First-principles data

Pd9CoMn2 in P4/mmm; DFT (r2SCAN); net magnetization: 1.07 μB/atom
Mn4WTi5 in P4/mmm; hybrid DFT (HSE06); density of states within about 0.2 eV of the Fermi energy: 0.654 states/eV per atom
PbMn4Sc4Si3 in I4mm, ferromagnetic configuration; DFT (r2SCAN); density of states within about 0.4 eV of the Fermi energy: 0.618 states/eV per atom; spin polarization near EF: -3.07 %; max. atomic spin moment ms: 2.596 Bohr magnetons
C4Cl3CoO4Ge in R3, at 2 GPa; SevenNet-l3i5+D3(BJ) (machine-learned potential); softest optical mode frequency at q = 0 (negative if unstable): 59.95 1/cm
HgKCl3 in Pm-3m; vdW-DF3-opt2; bulk modulus: 34 GPa
Ti4AlGeC2 in P-6m2; rVV10; volume per atom: 13.9 A^3/atom
Cd2GaBiO6 in R3; DFT-LDA (remark: doubtful: it includes the strain energy of another functional's geometry); formation energy from the elements: -1.45 eV atom⁻¹
Ruddlesden–Popper Ta2SrK2O7, uniaxial strain ∥ [110]: -3%, transverse dimensions constant; hybrid DFT (HSE06); average distance from each atom to its closest neighbor: 2.127 angstrom; minimum first-shell coordination distance d_min of O: 1.849 angstrom; largest O–ligand distance in the first coordination shell: 2.118 angstrom
layered LCO in R-3m; PET-MAD-S 1.6+D3(BJ) (machine-learned potential) (remark: without LO-TO splitting); highest phonon wavenumber at q = 0 (without LO–TO splitting): 607 1/cm; vs observed: highest zone-centre phonon 595 cm⁻¹ (rhombohedral layered, Raman spectroscopy)
Hf2Ga2C in R-3m; DFT (PBEsol); softest optical mode frequency at q = 0 (negative if unstable): 70.20 1/cm
N in P63/mmc, +2% biaxial strain in the (0001) plane; PET-OMat-S+D3(BJ) (machine-learned potential); strain energy: 0.131 meV/atom; half-trace of the in-plane stress tensor (compression negative): 0.046 GPa
RhLiS2 in R-3m; DFT (PBEsol) (remark: doubtful); average electronic part of the relative permittivity: 13.24; orientationally averaged refractive index in the long-wavelength limit: 3.639
CdPb4S3Se2 in I4/mmm; DFT (PBEsol); formation energy from the elements: -0.51 eV atom⁻¹
Al5Mn2Mo in I4/mmm, -4.5% strain applied along the [100] axis; DFT-LDA; net magnetization: 0.52 μB/atom
MoFe2 in P63/mmc, under biaxial strain of +1.5% in the (11-20) plane, other dimensions fixed; DFT (PBEsol) (remark: doubtful); density of states within about 0.4 eV of the Fermi energy: 1.224 states/eV per atom; spin polarization near EF: 9.63 %; max. atomic spin moment ms: 1.136 Bohr magnetons; strain energy: 9.420 meV/atom; half-trace of the in-plane stress tensor (compression negative): 8.651 GPa
Sn3Ti3Ta2Zr in Amm2; PET-MAD-S 1.6 (machine-learned potential); bulk modulus: 124 GPa
CoZr2As2 in P63/mmc; PET-OMat-S (machine-learned potential); GH: 58.51 GPa; E_VRH: 152.2 GPa; second-order elastic constant C11: 227.0 GPa; second-order elastic constant C12: 110.3 GPa; second-order elastic constant C13: 98.54 GPa; second-order elastic constant C33: 130.5 GPa
Ni2LaGe in Cmcm, (001)-plane biaxial strain: -1.6%; DFT (r2SCAN); largest Ge–ligand distance in the first coordination shell: 2.431 angstrom; ε⊥ (normal to the (001) plane): 1.794 %
Mo5VTa2 in I4/mmm; DFT (r2SCAN); formation energy from the elements: -0.15 eV atom⁻¹
Sn3CdSe4 in R-3m; DFT (r2SCAN); volume per atom: 26.2 A^3/atom
Pd3Mg7 in Im-3m; MS2 (remark: doubtful: it includes the strain energy of another functional's geometry); formation energy from the elements: -0.37 eV atom⁻¹
Al3IrTa2 in P63/mmc, pressure: 4 GPa; AM05; density of states within about 0.4 eV of the Fermi energy: 0.514 states/eV per atom
Ag2ZnSnSeTe3 in Cm; N12-SX; theoretical direct band gap: 0.305 eV
MnNi6Ga in P4/mmm, -2.4% uniaxial strain along [001]; LAK; density of states within about 0.2 eV of the Fermi energy: 0.418 states/eV per atom; spin polarization near EF: -27.04 %; max. atomic spin moment ms: 3.712 Bohr magnetons